Calculated properties

In experiments on ZrSe3 (P21/m), the volume is 23.89 Å³/atom (diffraction). monoclinic zirconium triselenide (ZrSe3) [P21/m, monoclinic] was studied in GGA-PBE, where its volume equals 26.6 Å³/atom.

Within BEEF-vdW, rhombohedral Na3Li(SO4)2·6H2O [R3c, rhombohedral] is found to have an energy of formation of -1.34 eV/atom.

As measured, LaFeO3 (Pnma) has a formation enthalpy of -1374 kJ/mol, or -2.848 eV/atom (298 K). Within vdW-DF2, lanthanum orthoferrite (LaFeO3) is found to have an energy of formation of -2.73 eV/atom.

Experimentally, BN (F-43m) has a volume of 5.91 Å³/atom (diffraction). c-boron nitride was studied in SCAN, where its volume equals 5.9 Å³/atom.